## TaTi2Ru (P4/mmm, #123), on the lattice of ZrTi2Ru
r2SCAN meta-GGA results
⟨d_NN⟩: 2.760 Å
average distance from the Ta site to its 12 nearest neighbors: 3.011 Å

## ordered Ti2Se0.5S0.5 (P-6m2, #187), on the lattice of Hf4SeS
r2SCAN meta-GGA results
⟨d_NN⟩: 2.693 Å
average distance from the Ti site to its first coordination shell: 3.050 Å

## SnTiS2Se2 (P3m1, #156)
TPSSh results
computed band gap E_g: 0.64 eV

## ordered In0.75Ga0.25Te (R3m, #160)
rVV10 results
stiffness matrix element C44: 9.52 GPa
Poisson's ratio (Hill): 0.278

## TaNbSSe3 (P3m1)
HSE06+D3(BJ) results
bulk modulus: 63 GPa

## K2NiF4-type Ba2ZrO4
HSE06 hybrid DFT results
cell length a: 4.187 Å
unit cell dimension c: 13.42 Å
volumetric mass density: 6.069 g/cm³
⟨d_NN⟩: 2.249 Å
longest center-to-vertex distance in the Ba coordination polyhedron: 2.964 Å
observed: a = 4.205, c = 13.587 Å (diffraction)

## YWN3 (R3c), at 2.5 GPa
r2SCAN meta-GGA results
cell length a: 5.529 Å
unit cell dimension c: 13.66 Å
volumetric mass density: 8.672 g/cm³
⟨d_NN⟩: 1.969 Å
min. N–1NN distance: 1.875 Å
longest center-to-vertex distance in the N coordination polyhedron: 1.875 Å

## Pb2Hg3Te5 (I-4m2)
SCAN results
computed band gap E_g: 0.29 eV